Mo2WSi6 [C222] by GGA-PBEsol => unit cell dimension a 4.575 angstrom, unit-cell edge length b 7.918 angstrom, c lattice constant 6.575 angstrom, D_calc 7.588 g/cm^3, average nearest-neighbor distance ⟨d_NN⟩ 2.550 angstrom, minimum nearest-neighbour distance 2.541 angstrom
Ta3Hf2C5 [I4/mmm] by r²SCAN => unit cell dimension a 3.205 angstrom, c lattice constant 22.62 angstrom
rhombohedral perovskite potassium niobate by GGA-PBE => unit cell dimension a 5.732 angstrom, c lattice constant 7.057 angstrom
chalcopyrite silver aluminum telluride by r²SCAN => unit cell dimension a 6.370 angstrom, c lattice constant 12.10 angstrom; vs experiment: a = 6.309, c = 11.85 Å (chalcopyrite, 298 K)
GaBP2 [R3m] by LDA => unit cell dimension a 3.488 angstrom, c lattice constant 17.47 angstrom
NiAs-type PtSb [P63/mmc], Ag substituting for Pt, 1 in 16 by GGA-PBE => unit cell dimension a 4.228 angstrom, c lattice constant 5.574 angstrom, average bond length at the dopant site (8 nearest neighbors) 2.858 angstrom, atomic volume change ΔΩ/Ω_0 0.731 %
ordered Zr0.25Ti0.75O2 [C222], N atom occupying an O lattice site (site 2 of 3), substituted fraction x = 1/24 by GGA-PBE => unit cell dimension a 5.454 angstrom, unit-cell edge length b 10.01 angstrom, c lattice constant 5.468 angstrom, average bond length at the dopant site (3 nearest neighbors) 2.077 angstrom, atomic volume change ΔΩ/Ω_0 0.409 %
AlInAsP [P3m1] by r²SCAN => unit cell dimension a 4.085 angstrom, c lattice constant 6.713 angstrom
TaWMoP3 [P3m1], C substituting for P (next to 3 Ta and 3 W), 1 in 12 by r²SCAN => unit cell dimension a 3.238 angstrom, c lattice constant 9.603 angstrom, average bond length at the dopant site (6 nearest neighbors) 2.362 angstrom, atomic volume change ΔΩ/Ω_0 -2.178 %
Zr2TiHfSi4O16 [C2] by GGA-PBE => unit cell dimension a 6.680 angstrom, unit-cell edge length b 10.55 angstrom, c lattice constant 6.680 angstrom
SnSi5C4Ge2 [P3m1] by GGA-PBEsol => unit cell dimension a 3.362 angstrom, c lattice constant 17.36 angstrom
tetragonal silver iodide by PBE+D3(BJ) => unit cell dimension a 4.391 angstrom, c lattice constant 6.256 angstrom, D_calc 6.463 g/cm^3, average nearest-neighbor distance ⟨d_NN⟩ 2.893 angstrom, average interlayer distance d 6.256 angstrom; vs experiment: AgI (iodargyrite, P63mc): density 5.69 g/cm³
WNbS2Se2 [Pm] by PBE+D3(BJ) => unit cell dimension a 5.714 angstrom, unit-cell edge length b 3.300 angstrom, c lattice constant 6.378 angstrom, D_calc 7.244 g/cm^3, average nearest-neighbor distance ⟨d_NN⟩ 2.457 angstrom, interaxial angle β in the conventional cell 108.1 deg
Pt2SrBaSb6 [Amm2] by GGA-PBE => unit cell dimension a 7.490 angstrom, unit-cell edge length b 7.474 angstrom, c lattice constant 10.09 angstrom, D_calc 7.914 g/cm^3, average nearest-neighbor distance ⟨d_NN⟩ 2.876 angstrom, minimum nearest-neighbour distance 2.702 angstrom
NiCo2Si6 [P-3m1] by GGA-PBEsol => unit cell dimension a 3.771 angstrom, c lattice constant 9.199 angstrom
GeSi2N4 [Pm], Al substituting for Si (site 1 of 4), 1 in 12 by GGA-PBEsol => unit cell dimension a 7.767 angstrom, unit-cell edge length b 2.973 angstrom, c lattice constant 7.797 angstrom, average bond length at the dopant site (4 nearest neighbors) 1.851 angstrom, atomic volume change ΔΩ/Ω_0 1.102 %
ScSbSTe2, sheet by GGA-PBE => unit cell dimension a 4.109 angstrom, thickness d from the bottommost to the topmost atom 6.802 angstrom
HfZrH4 [C2/m] by GGA-PBE => unit cell dimension a 5.584 angstrom, unit-cell edge length b 3.514 angstrom, c lattice constant 5.604 angstrom, interaxial angle β in the conventional cell 102.2 deg
ZnCdSeTe [Pmm2], Cl atom occupying a Se lattice site, substituted fraction x = 1/8 by GGA-PBE => unit cell dimension a 4.435 angstrom, unit-cell edge length b 4.389 angstrom, c lattice constant 6.208 angstrom, average bond length at the dopant site (4 nearest neighbors) 2.978 angstrom, atomic volume change ΔΩ/Ω_0 2.140 %
NbPb2AlO6 [Pmm2] by GGA-PBE => unit cell dimension a 3.956 angstrom, unit-cell edge length b 7.879 angstrom, c lattice constant 4.067 angstrom, D_calc 8.256 g/cm^3, average nearest-neighbor distance ⟨d_NN⟩ 2.039 angstrom, average bond length from Al to its 5 closest atoms 1.959 angstrom
SnVSe4 [P2/m] by PBE+D3(BJ) => unit cell dimension a 5.675 angstrom, unit-cell edge length b 3.559 angstrom, c lattice constant 6.641 angstrom, D_calc 6.014 g/cm^3, average nearest-neighbor distance ⟨d_NN⟩ 2.539 angstrom, interaxial angle β in the conventional cell 91.70 deg
Cd2BaSb2, (10-11) thin film, thickness: approx. 7 Å, indexing: ordered cell by GGA-PBEsol => unit cell dimension a 4.777 angstrom, unit-cell edge length b 18.00 angstrom, average nearest-neighbor distance ⟨d_NN⟩ 2.920 angstrom, thickness d from the bottommost to the topmost atom 4.489 angstrom
Ge2As2Te5 [P-3m1], P substituting for Ge, 1 in 8 by rev-vdW-DF2 => unit cell dimension a 4.142 angstrom, c lattice constant 16.55 angstrom, average bond length at the dopant site (6 nearest neighbors) 2.889 angstrom, atomic volume change ΔΩ/Ω_0 -1.028 %
beta-chromium phosphate by r²SCAN (remark: not the ground state) => unit cell dimension a 5.169 angstrom, unit-cell edge length b 7.776 angstrom, c lattice constant 6.146 angstrom; vs experiment: a = 5.165, b = 7.75, c = 6.131 Å (on the paper's own axes)